Compound  Symmetry  System  experimental value  Functional  Result
KNa2B3O6  Cc  no spin  -  r2SCAN  crystal density 2.46 g/cc; cohesive energy Ec 5.65 eV/atom
wurtzite Ge0.5Si0.5  P63mc  -  -  HSE06+D3  total magnetic moment per atom 0.0 μB per atom
In2IBr  Fm-3m  -  -  HSE06  calculated smallest direct band-gap energy Eg,dir 1.36 eV
LiZn4As3  Ibca  -  -  r2SCAN  total magnetic moment per atom 0.0 μB per atom
CsSnF3  Cmcm  -  -  r2SCAN+rVV10  crystal density 4.50 g/cc; ΔE vs. competing phases 34 meV/atom; cohesive energy Ec 4.11 eV/atom
Li6MgBr6Cl2  Cm  -  -  r2SCAN, of the electrons alone, at long wavelengths  refractive index 1.610; birefringence 0.013
LiGaGe-type LiZnSb  -  -  density 5.222 g/cm³ (GaGeLi type)  r2SCAN+rVV10  crystal density 5.39 g/cc; ΔE vs. competing phases -52 meV/atom; cohesive energy Ec 2.47 eV/atom
BN  Imm2  -  BN (hexagonal layered, P63/mmc): smallest direct gap 6.36 eV (film, 300 K, photocurrent excitation spectroscopy)  HSE06  calculated smallest direct band-gap energy Eg,dir 3.11 eV
Na2LiGa3I12  I-4  -  -  G0W0 with spin-orbit coupling  calculated bandgap 4.7 eV
CaTeF6  P1  -  -  r2SCAN  total magnetic moment per atom 0.0 μB per atom
Na5Zr2F13  C2/m  -  volume 13.34 Å³/atom (diffraction)  r2SCAN  atomic volume 13 Å3/atom
anti-K2NiF4-type Sr4Sb2O  -  -  -  r2SCAN  averaged effective mass of the heavier carrier type (electron or hole) 0.50 mₑ
Mo2O6·H2O  R3  -  -  r2SCAN  enthalpy of formation -1.8 eV/atom
KCu8Se8  I4/mmm  -  -  r2SCAN+rVV10  atomic volume 20 Å3/atom
AgLuTe2  P3m1  -  -  r2SCAN  total magnetic moment per atom 0.0 μB per atom
SrPdBi  P63/mmc  -  -  r2SCAN  total magnetic moment per atom 0.0 μB per atom
grossite (CaAl4O7)  -  gap: G0W0  -  the Bethe-Salpeter equation (on r2SCAN's bands, from G0W0's gap)  calculated first bright exciton energy (based on the G0W0 gap) 6.61 eV
TlIrO3  P63/mmc  wavelength: 633, thickness: 10  -  r2SCAN, for the best-conducting or the mean polarisation  lowest plasmon energy (best-conducting or mean polarization) 1.91 eV
baddeleyite-type NbON  -  -  -  an independent-particle absorption spectrum (r2SCAN, shifted to HSE06's gap)  Δn(589 nm) 0.273; refractive index n (λ = 589 nm) 3.11; calculated energy of the absorption threshold above the fundamental gap 0.27 eV
Li2PdH  R-3m  -  -  r2SCAN  r2SCAN resistivity of a square wire of width 8 nm at 300 K 11.3 μΩ cm
HgO  P63mc  -  HgO (Imm2): volume 16.13 Å³/atom (diffraction)  optB86b-vdW  atomic volume 18 Å3/atom
Ta2NiTe5  Cmcm  -  -  r2SCAN+rVV10  atomic volume 27 Å3/atom
ordered HgTe0.75Se0.25  P-43m  -  -  r2SCAN+rVV10  total magnetic moment per atom 0.0 μB per atom
r-BS  R-3m  temperature: 300, carriers: holes, doping: 19  -  strained cells' stresses (r2SCAN+rVV10)  P-wave modulus (AMSET input) 124 GPa
RbPb(CO3)F  P-6m2  -  -  r2SCAN  crystal density 5.13 g/cc; ΔE vs. competing phases -26 meV/atom; cohesive energy Ec 4.87 eV/atom
Ba3Ge2C6H3  R3m  -  -  phonons alone in r2SCAN, at 300 K  r2SCAN electron mean free path at 300 K 23.9 nm
monoclinic HfO2  -  -  formation enthalpy -1145 kJ/mol (298 K, Barin thermochemical tables)  r2SCAN  enthalpy of formation -3.8 eV/atom
ordered SCl2I  C2/m  -  -  rev-vdW-DF2  total magnetic moment per atom 0.0 μB per atom
Mg2HfB6  P6/mmm  -  -  r2SCAN+rVV10  atomic volume 10 Å3/atom
Ti2CS  P63/mmc  -  -  r2SCAN+rVV10, for the best-conducting or the mean polarisation  lowest plasmon energy (best-conducting or mean polarization) 9.53 eV
AgWSbO6  Ima2  -  -  HSE06  calculated smallest direct band-gap energy Eg,dir 3.74 eV
ZrMoP  P-62m  -  -  PBE  spin polarization of the current (negative for minority spin) 0.0 %